DFT results

Within PBE, W3VO8 in Cm is found to have a calculated band gap of 0.00 eV.
Within PBE+D3(BJ), a (100)-oriented rutile GeO2 surface (6.6 Å thick film) is found to have a calculated band gap of 2.43 eV. Experiment gives bulk GeO2 (rutile, P42/mnm) a band gap of 4.6 eV (single crystal, spectroscopic ellipsometry).
Within PBEsol, a (100) thin film of TiNiSi2 (approximately 8 Å thick, indexed in the ordered unit cell, with Hf on the outermost Ti sites) is found to have a calculated band gap of 0.00 eV.
Within HSE06, InGaAlP3 in Cm is found to have a calculated band gap of 2.27 eV.
LiCuO2 in C2/m was studied in PBE0, where its calculated band gap equals 2.93 eV.
SrAg2 in Imma was studied in PBE, where its calculated band gap equals 0.00 eV.
The (0001) surface of α-Ga2O3 in R-3c (9.0 Å film) was studied in PBE, where its calculated band gap equals 2.90 eV. Measurements on bulk Ga2O3 (α, corundum, R-3c) find a band gap of 5.1 eV.
β-MgCl2 in P-3m1 was studied in PBE0@PBE, where its calculated band gap equals 7.68 eV. Measurements on MgCl2 (R-3m) find a band gap of 9.2 eV.
ilmenite-type NaNbO3 in R-3 was studied in r²SCAN, where its calculated band gap equals 4.57 eV. Measurements on NaNbO3 (Pbcm) find a band gap of 3.4 eV (photoconductivity).
Within PBE, a (10-11)-oriented hcp Cd surface in P63/mmc (9.5 Å thick film) is found to have a calculated band gap of 0.00 eV. Measurements on bulk Cd (P63/mmc) find a band gap of 0 eV (a metal, no gap).
The (11-20) surface of SiGe in P3m1 (5.9 Å film, hydrogen-capped) was studied in HSE06, where its calculated band gap equals 2.19 eV. Experiment gives Si0.5Ge0.5 (alloy, amorphous) an optical gap of 1.45 eV (film, hydrogenated a-Si,Ge:H, about 50 at.% Ge, glow discharge, Tauc plot).
K2Hg7 in P-3m1 was studied in PBEsol, where its calculated band gap equals 0.00 eV.
Within PBEsol, the (010) surface of orthorhombic MgSiN2 in Pna21 (16.2 Å film) is found to have a calculated band gap of 3.06 eV. In the lab, bulk MgSiN2 (Pna21) shows a band gap of 5.6 eV (X-ray emission and absorption).
The (11-20) surface of MgZnSe2 in P3m1 (4.1 Å film) was studied in PBE0@PBE, where its calculated band gap equals 4.55 eV.
Within HSE06, the (010) surface of ScCu3In2O6 in C2/m (9.8 Å film) is found to have a calculated band gap of 1.78 eV.
Within rev-vdW-DF2, a 2D sheet of WMoS3Se in Cm (3-layer) is found to have a calculated band gap of 0.55 eV.
Al4AsP3 in P-43m was studied in revPBE+D3(BJ), where its calculated band gap equals 1.25 eV.
Within r²SCAN, a 2D sheet of Pb3GeSe4 is found to have a calculated band gap of 1.57 eV.
a (001)-oriented rock-salt ScN surface (20.3 Å thick film) was studied in PBE0, where its calculated band gap equals 1.59 eV. Measurements on bulk ScN (rock salt, Fm-3m) find a band gap of 1.2 eV (ARPES).
a (100)-oriented theta-Al2O3 surface (11.6 Å thick film) was studied in HSE06, where its calculated band gap equals 6.09 eV. In experiments on bulk Al2O3 (θ, C2/m), the band gap is 7.4 eV.
Within PBE, a (11-20)-oriented HfNbN2 surface in P-3m1 (6.0 Å thick film) is found to have a calculated band gap of 0.00 eV.
Within HSE06@PBE, ordered Mg0.5Zn0.5O in R-3m is found to have a calculated band gap of 4.47 eV. As measured, Mg0.5Zn0.5O (alloy, P63mc) has a band gap of 4.5 eV (film).
A (101) film of Th2Cu (about 9 Å thick, with Au for the outermost Cu) was studied in LDA, where its calculated band gap equals 0.00 eV.
rock-salt HfN in Fm-3m was studied in rVV10, where its calculated band gap equals 0.00 eV. Measurements on HfN (Fm-3m) find a band gap of 0 eV (a metal, no gap).